Calculated properties

crystal; space group; system; theory; remark; result; experiment
AuCl; P42/ncm; -; PBE+D3(BJ); -; hole mass (harmonic mean over directions) 0.744 m_e; -
Sb2Se3; Pnma; +2% biaxial strain in the (100) plane; revTPSS; doubtful; mean electron effective mass 0.29 m_e; unstrained Sb2Se3 (Pnma): electron mass 2.2 m_e
In2Ga5As7; R3m, no. 160; under biaxial strain of -1% in the (0001) plane; PBE; -; calculated band gap 0.00 eV; -
HfNb; Cmmm, no. 65; -; PET-OMat-S (machine-learned potential); -; volume 20.0 Å³/atom; -
FeAu2Ni; P4/mmm; -; SevenNet-l3i5 (machine-learned potential); "doubtful: it relaxed to a cell whose proportions differ from the given one's by over 8%; without LO-TO splitting"; highest zone-center phonon frequency 193 cm-1; -
CuInW2O8; C2/c, no. 15; under biaxial strain of -1.2% in the (100) plane; PET-OMAD-S (machine-learned potential); -; volume 11.4 Å³/atom; unstrained CuInW2O8 (C2/c): volume 11.68 Å³/atom (diffraction)
EuGe2-type CaSi2; P-3m1; -; PBEsol; -; "lattice constant a 3.870 Å; lattice constant c 4.832 Å; density 2.551 g/cm³; mean distance to the nearest neighbour 2.589 Å; shortest distance from Si to its first shell of neighbours 2.385 Å; longest distance from Si to its first shell of neighbours 2.385 Å"; "a = 3.85, c = 5.2 Å (diffraction); CaSi2 (R-3m): density 2.5 g/cm³ (298 K)"
zincblende zinc sulphide; F-43m, no. 216; +2% strain along [111], no Poisson relaxation; revPBE+D3(BJ); -; calculated smallest direct gap 2.193 eV; unstrained ZnS (β, F-43m): band gap 3.6 eV (0 K)
HfZrTi2O8; Amm2, no. 38; -; SCAN; doubtful; hole mass (harmonic mean over directions) 1.234 m_e; -
GeSiO4; P2; on the lattice of SnSiO4; PBEsol; without LO-TO splitting; highest zone-center phonon frequency 1072 cm-1; -
ZrSnSe4; P-3m1, no. 164; under biaxial strain of +2% in the (0001) plane; PET-OMat-S+D3(BJ) (machine-learned potential); -; "energy relative to the unstrained cell 8.424 meV/atom; mean in-plane stress, positive in tension 2.492 GPa"; -
InSbSeTe2; -; ultrathin sheet; revPBE; -; calculated band gap 0.65 eV; -
CoAuSn8; C222, no. 21; -; SevenNet-0 (machine-learned potential); -; lowest optical phonon at the zone centre (negative if imaginary) 28.76 cm⁻¹; -
Zn3SeTe2; P3m1, no. 156; -; r2SCAN; -; calculated band gap 1.10 eV; -
InTe (indium monotelluride); P63/mmc, no. 194; -; PBE+D3(BJ); doubtful; "mean Fermi velocity 7.437 10⁵ m/s; energy relative to the rocksalt structure 20.60 meV/atom"; -
GaAl2P3; P3m1, no. 156; under biaxial strain of -0.8% in the (0001) plane; LDA; -; "hole mass (harmonic mean over directions) 0.288 m_e; energy relative to the unstrained cell 1.596 meV/atom; mean in-plane stress, positive in tension -1.619 GPa"; -
β-tungsten diphosphide; -; under uniaxial strain of +1.2% in the [100] direction; PET-OMAD-S (machine-learned potential); -; "energy relative to the unstrained cell 1.450 meV/atom; uniaxial stress, positive in tension 2.673 GPa"; -
CdAl2CGe; P3m1, no. 156; with the lattice vectors of MgAl2CGe; PBE; -; calculated band gap 0.00 eV; -
Nb2VCo9; P63mc, no. 186; -; PBE; -; "lattice constant a 4.681 Å; lattice constant c 15.29 Å"; -
Tl2TeCl6; Fm-3m, no. 225; under biaxial strain of -0.75% in the (001) plane; LDA; -; "energy relative to the unstrained cell 0.564 meV/atom; mean in-plane stress, positive in tension -0.311 GPa"; -
Zr3Ti3In2C2; P-4m2, no. 115; under biaxial strain of +1.5% in the (001) plane; PBEsol; -; "density of states within about 0.2 eV of the Fermi level 0.678 states/eV per atom; energy relative to the unstrained cell 7.378 meV/atom; mean in-plane stress, positive in tension 4.580 GPa"; -
Fe3Co4; R-3m, no. 166; under uniaxial strain of +0.8% in the [11-20] direction; SevenNet-0 (machine-learned potential); -; volume 11.3 Å³/atom; -
trigonal selenium; -; +1.6% (10-10) biaxial strain, out-of-plane dimension fixed; PBEsol+D3(BJ); -; lowest optical phonon at the zone centre (negative if imaginary) 122.5 cm⁻¹; -
RbLi2Sb; Fm-3m; -; r2SCAN; -; mean electron effective mass 0.44 m_e; -